Simulation summary

* CaH2O2 (space group P-3m1), sheet, 2 layers: PBE+D3(BJ) energy of cleavage 0.51 J/m2
* HgZnO2 (space group R3m), neutral copper interstitial defect, 28-site supercell, all Δμ = 0 relative to the elemental phases: MACE-MPA-0 (machine-learned potential) E_form 0.50 eV
* Cd4S2TeSe (space group Pm): DFT-PBEsol polycrystalline transverse sound velocity 1.720 km/s, ΘD (elastic) 190.5 K
* SiO2, (001)-oriented film, ≈9 Å thick, O → Se substitution at the outermost O sites: HSE06@PBE E_vac − E_CBM 3.74 eV
* Fe2PtNi9 (space group P4/mmm): TPSS electronic DOS in a window of about ±0.4 eV centered on the Fermi energy 0.997 states/eV per atom, electron spin polarization in an energy window around EF -52.71 %, largest local magnetic moment (spin contribution) 2.850 μ_B
* ScAu2, (001) film, about 13 Å thick, with Li for the outermost Au: DFT-PBE average distance from each atom to its closest neighbor 2.918 Å, geometric thickness (center to center of the outermost atoms) 12.71 Å, distance from a substituted site to the nearest host atom in the film 3.257 Å
* SnSiO4 (space group Cmmm), (010) surface, thickness t = 6.4 Å: PBE+D3(BJ) calculated bandgap energy 1.71 eV
* InScZnO4 (space group R3m), (11-20) surface, 3.4 Å film: DFT-PBEsol E_vac − E_CBM 3.65 eV
* H2Mg2SiO5 (space group Cm), neutral missing hydrogen atom (site 1 of 2), 40-atom supercell: DFT-HSE06 net spin magnetisation per cell 1 μ_B
* Ca3PbF8 (space group Cmmm), Cl substituting for F (next to 3 Ca, 6 F and 1 Pb), 1 in 16: optB88-vdW (remark: doubtful: it includes the strain energy of another functional's geometry) energy of substitution 3.19 eV
* AuGa2, (111)-oriented film, ≈7 Å thick, Ga → Al substitution at the outermost Ga sites: PBEsol+SOC calculated bandgap energy 0.00 eV
* CoNiAlAs (space group Pmc21): MACE-MPA-0 (machine-learned potential) average volume per atom 13.3 Å³/atom
* InGa3Se3S (space group P3m1), germanium substitutional on gallium (next to 1 Ga and 3 S), 1 out of 12: DFT (LDA) (remark: doubtful: the moment doesn't fit the electron count, so bands are partly filled on this k-mesh) net spin magnetisation per cell 0.610 μ_B, largest local magnetic moment (spin contribution) 0.108 μ_B
* BAlN2 (space group Pmn21), (100) surface, thickness t = 7.1 Å: PET-MAD-S 1.6 (machine-learned potential) surface energy per unit area 1.01 J/m2
* Tl3AsSe3 (space group R3m), (11-20) surface, thickness t = 14.7 Å: HSE06@PBE IP 4.95 eV
* AlB2N3 (space group Cc), (010) surface, 8.0 Å film: DFT-r2SCAN IP 5.46 eV
* AgTe3 (space group Im-3m): DFT-r2SCAN (remark: doubtful) electronic DOS in a window of about ±0.4 eV centered on the Fermi energy 0.421 states/eV per atom
* GaAlSb2 (space group P3m1), (11-20) surface, thickness t = 4.4 Å: DFT-PBEsol IP 5.28 eV
* LaYAl2O6 (space group R32), neutral yttrium on the lanthanum site, 40-site supercell, all Δμ = 0 relative to the elemental phases: DFT-PBEsol E_form -0.01 eV
* CaMgTe2 (space group P3m1): PET-OMAD-S (machine-learned potential) incompressibility 27 GPa
* LaOBiTe2 (space group P4/nmm), (110) surface, thickness t = 8.5 Å: DFT-HSE06 IP 4.81 eV
* Sn4S7Se (space group Cm), 2D form, 2-layer slab: PBE+D3(BJ) energy of cleavage 0.34 J/m2
* Hg3Zn2CdS3Se3 (space group P31m), neutral sulfur on the selenium site, 36-atom supercell: DFT-r2SCAN average nearest-neighbor outward relaxation at the defect site -0.086 Å, maximum displacement of a host atom from its unrelaxed position 0.095 Å
* Ti2Ga (space group P63/mmc), (11-20) surface, thickness t = 9.0 Å: LDA (VWN) calculated bandgap energy 0.00 eV
* hexagonal La2O3, fluorine substitutional on oxygen (4-fold site), 1 out of 18: DFT-PBEsol energy of substitution 0.90 eV
* MnPd2Li (space group Fm-3m), neutral missing palladium atom, 32-atom supercell: DFT-PBEsol electronic DOS in a window of about ±0.4 eV centered on the Fermi energy 0.345 states/eV per atom, electron spin polarization in an energy window around EF -12.65 %, net spin magnetisation per cell 35.93 μ_B, largest local magnetic moment (spin contribution) 3.868 μ_B
* Ni2In3 (space group P-3m1), (10-10) surface, 7.7 Å film: DFT-PBE electronic DOS in a window of about ±0.2 eV centered on the Fermi energy 0.522 states/eV per atom
* InBNSb (space group R3m), (11-20) surface, thickness t = 9.0 Å: DFT-PBEsol average distance from each atom to its closest neighbor 1.836 Å, film thickness (nucleus to nucleus) 7.771 Å, shortest interatomic distance d_min 1.352 Å
* CdZnSe2 (space group P3m1): HSE06@PBE calculated bandgap energy 1.75 eV; vs experiment: CdZnSe2 (alloy, F-43m): band gap = 2.1 eV (experimental value quoted from Adachi's 2009 compilation)
* ReSTe (space group F-43m), (001) surface, thickness t = 15.3 Å: DFT (LDA) (remark: doubtful: it includes the strain energy of another functional's geometry) surface energy per unit area 0.76 J/m2
* InGaO3 (space group R3c): DFT-PBE calculated largest eigenvalue gap in the neighborhood of the Fermi level 1.815 eV, calculated gap between the highest occupied and lowest unoccupied levels 1.815 eV; vs experiment: InGaO3 (β-Ga2O3 type, C2/m): band gap = 3.3 eV (approximate)
* In3GaSe3S (space group Cm): SevenNet-l3i5+D3(BJ) (machine-learned potential) average volume per atom 27.7 Å³/atom